Q: What does r2SCAN+rVV10 give for AgAuF4 (Cmc21)?
A: The magnetic moment is 0.0 μB per atom.

Task: estimate the r²SCAN result for SrThSc2PtGeN (P4/nmm, No. 129).
Answer: density 7.58 g/cm³, energy above competing phases 16 meV/atom, cohesive energy 5.61 eV/atom and states at Fermi level 0.37 per eV per atom

Task: estimate the r²SCAN result for ReOs3 (P63/mmc, No. 194).
Answer: magnetic moment 0.0 μB per atom

Task: estimate the r²SCAN result for NbPtAl (Cmcm).
Answer: shear modulus 110 GPa and Young's modulus 281 GPa

Task: estimate the r²SCAN result for CoIrGa2 (Fm-3m, No. 225).
Answer: volume 13 Å³ per atom

Task: estimate the r²SCAN result for Sr3P2O (R-3c).
Answer: magnetic moment 0.0 μB per atom

Q: What does r2SCANh give for Sc2TeSe2 (Immm, No. 71)?
A: The volume is 27 Å³ per atom.

Task: estimate the r²SCAN result for Ag2GeSeS2 (Cmc21, No. 36).
Answer: volume 24 Å³ per atom

Measurements on PtS2 (P-3m1) find a band gap of 0.95 eV (layer-type structure).
Task: estimate the HSE06 result for 1T-PtS2.
Answer: calculated least direct gap 1.42 eV and calculated band gap with spin-orbit coupling 0.90 eV

Task: estimate the r²SCAN result for LaPaO4 (I41/amd, No. 141).
Answer: volume 14 Å³ per atom

Q: What does HSE06 give for Ra2PoO4 (I4/mmm, No. 139)?
A: The calculated band gap is 0.9 eV.

Task: estimate the r²SCAN result for VSb2 (I4/mcm, No. 140).
Answer: density 7.93 g/cm³, energy above competing phases 119 meV/atom, cohesive energy 3.30 eV/atom and states at Fermi level 0.72 per eV per atom

Q: What does r²SCAN give for SnGe6As (P-3m1)?
A: The shear modulus is 40 GPa and the Young's modulus is 97 GPa.

Q: What does r²SCAN give for Cs2Hg3C22 (P-1, No. 2)?
A: The volume is 14 Å³ per atom.

Task: estimate the r²SCAN result for FePt2Zn (P4/mmm, No. 123).
Answer: calculated band gap 0.0 eV

Task: estimate the r²SCAN result for KYPd6Se8 (Pm-3, No. 200).
Answer: bulk modulus 82 GPa

Task: estimate the r2SCAN+rVV10 result for Cs4RbTh10Ga24 (Pmma).
Answer: density 6.81 g/cm³, energy above competing phases 33 meV/atom, cohesive energy 4.18 eV/atom and states at Fermi level 0.25 per eV per atom

Q: What does r²SCAN give for Mg31Zn8RuO40 (P4/mmm)?
A: The magnetic moment is 0.0 μB per atom.

Q: What does r2SCAN+rVV10 give for the Cs2CaSnI6 (111) surface (P21/c, No. 14)?
A: The surface energy is 0.2 J/m².

Q: What does r²SCAN give for the Zn5TeS4 (120) surface (I-4, No. 82)?
A: The ionization energy is 6.0 eV.

Task: estimate the r²SCAN result for PbSO3F4 (P213, No. 198).
Answer: magnetic moment 0.0 μB per atom

Q: What does r²SCAN give for the Mn2Al2Si (001) surface (P4/nmm, No. 129)?
A: The work function is 4.6 eV.

As measured, AgSbO3 (Fd-3m) has a volume of 13.44 Å³/atom (298 K, diffraction).
Task: estimate the r²SCAN result for AgSbO3 (Fd-3m).
Answer: volume 14 Å³ per atom

Task: estimate the the study of adsorption in BEEF-vdW (on RPBE's structures) result for the NiPSe (100) surface (P213, No. 198) (slab: large).
Answer: spread of the adsorption energy of COOH over BEEF-vdW's ensemble 0.20 eV, spread of the adsorption energy of HCOO over BEEF-vdW's ensemble 0.24 eV and spread of the adsorption energy of COOH less that of HCOO over BEEF-vdW's ensemble 0.10 eV